DFT results

- spinel CoCr$_{2}$O$_{4}$, neutral O vacancy (V$_{\mathrm{O}}$), 28-site supercell, all Δμ = 0 relative to the elemental phases: r²SCAN formation enthalpy 5.6 eV
- O6 Sn1 Sr2 Ti1 (I4/m), neutral Sr vacancy (V$_{\mathrm{Sr}}$), 30-site supercell, all Δμ = 0 relative to the elemental phases: PBE (remark: doubtful: it includes the strain energy of another functional's geometry) formation enthalpy 9.0 eV
- Al3 As5 Ga2 (Imm2), (100) facet, film thickness 6.1 Å: SevenNet-0 (machine-learned potential) specific surface energy 0.6 J m⁻²
- L12 TiPd$_{3}$, substitutional Hf on the Ti site (Hf$_{\mathrm{Ti}}$), 1 in every 8 substituted: PBE (remark: doubtful: it includes the strain energy of another functional's geometry) ΔE$_{sub}$ -1.0 eV
- Al1 Ca1 La1 O4 (I4mm), (100) facet, film thickness 7.4 Å: r²SCAN E$_{vac}$ − E$_{VBM}$ 4.9 eV
- Si2 Ta1 Ti1 (R$\bar{3}$m), neutral Ta vacancy (V$_{\mathrm{Ta}}$), 28-site supercell, all Δμ = 0 relative to the elemental phases: SevenNet-0 (machine-learned potential) formation enthalpy 0.1 eV
- Hg1 I4 Mg1 (P2$_{1}$/m), two-dimensional crystal, 1 layer thick: WC theoretical E$_{g}$ (direct) 1.954 eV
- Fe2 Hg1 Sb4 Zn1 (P$\bar{3}$m1), neutral antisite Zn on the Sb sublattice (Zn$_{\mathrm{Sb}}$) (site 3 of 4), 48-site supercell, all Δμ = 0 relative to the elemental phases: MACE-MPA-0 (machine-learned potential) formation enthalpy 0.5 eV
- Pt3 Se2 Te4 (Cm), neutral Te vacancy (V$_{\mathrm{Te}}$) (site 3 of 4), 27-atom supercell: r2SCAN+rVV10 (remark: doubtful: the average over energy may be far from the value at the Fermi level itself, and can even change the other way) density of electronic states g(E) within roughly 0.4 eV on either side of the Fermi level 0.346 states/eV per atom
- FeRh2Sb (I4/mmm), (100) surface, 8.1 Å film: revPBE magnetic moment per atom 0.9 μB/atom
- paradamite (HZn$_{2}$AsO$_{5}$): r²SCAN V/N 12 Å^3/atom [experimental value: volume = 11.64 Å³/atom (diffraction)]
- Ba5 P4 (Pnma), (100) facet, film thickness 8.3 Å: HSE06 CBM depth below vacuum 1.4 eV
- SiO2 (Fd-3m): HSE06@PBE theoretical VBM–CBM gap 7.2 eV [experimental value: SiO2 (phase not stated): band gap = 9.0 eV (300 K)]
- Al6As3SbP2 (Cm), (010) surface, 18.1 Å film: PBEsol average nearest-neighbor distance 2.413 angstrom, extent of the slab's atomic coordinates along the surface normal 16.70 angstrom, shortest interatomic distance d$_{min}$ 2.330 angstrom
- Cr2 Tl1 (I4/mmm): AM05 density of electronic states g(E) within roughly 0.4 eV on either side of the Fermi level 0.969 states/eV per atom
- Fe1 Ni1 Pt2 (Pmmm), (110) facet, film thickness 4.3 Å: PBEsol vacuum work function 5.3 eV
- chalcopyrite AgGaSe$_{2}$ (I$\bar{4}$2d): PBE+D3(BJ) theoretical largest spacing between adjacent energy levels near the Fermi level 0.540 eV, theoretical ε(lowest unoccupied) − ε(highest occupied) 0.540 eV [experimental value: band gap = 1.8 eV (powder, optical band gap)]
- In2 Se1 Te1 (C2/m), two-dimensional crystal, 1 layer thick: LDA E$_{vac}$ − E$_{VBM}$ 5.3 eV
- Al2 Cu1 Mg1, (001)-cut slab, approx. thickness 11 Å, Tl instead of the outermost Al: PBEsol density of electronic states g(E) within roughly 0.2 eV on either side of the Fermi level 0.459 states/eV per atom
- As1 K4 P1 Zn1 (Cm): HSE06@PBE theoretical VBM–CBM gap 1.5 eV
- L12-ordered Fe$_{3}$Pt, substitutional Co on the Fe site (Co$_{\mathrm{Fe}}$), 8.33% Co-doped: PBE density of electronic states g(E) within roughly 0.4 eV on either side of the Fermi level 1.044 states/eV per atom, degree of spin polarisation around E$_{F}$ -52.61 %, net magnetic moment of the simulation cell (spin only) 33.28 μ_B, largest single-site spin moment (m$_{max}$) 2.763 μ_B
- Al6As2PSb3 (P31m): HSE06@PBE theoretical VBM–CBM gap 0.9 eV
- Nb$_{2}$GaC MAX phase (P6$_{3}$/mmc), neutral Nb vacancy (V$_{\mathrm{Nb}}$), 32-site supercell, all Δμ = 0 relative to the elemental phases: PBE formation enthalpy 3.6 eV
- TiNb2MoSi8 (C222), neutral Nb vacancy, 24-atom cell: r²SCAN average outward breathing displacement of the defect's nearest neighbours -0.080 angstrom, largest displacement of a host atom 0.225 angstrom